DFT results

| compound | space group | case | functional | calculated band gap [eV] | experiment |
|---|---|---|---|---|---|
| Zn2GaNO2 (100) | Cmc2_1 | thickness t = 9.6 Å | vdW-DF3-opt1 | 1.39 | - |
| manganese monogermanide | P6/mmm | - | DFT-HSE06 | 0.00 | MnGe (P213): band gap = 0 eV (a metal, no gap) |